Simulation summary

ZrCo3B2 (space group P6/mmm), -1% uniaxial strain along [11-20] / r2SCAN / cell volume per atom: 10.1 Å³/atom; vs observed: unstrained ZrCo3B2 (P6/mmm): volume 10.39 Å³/atom (diffraction)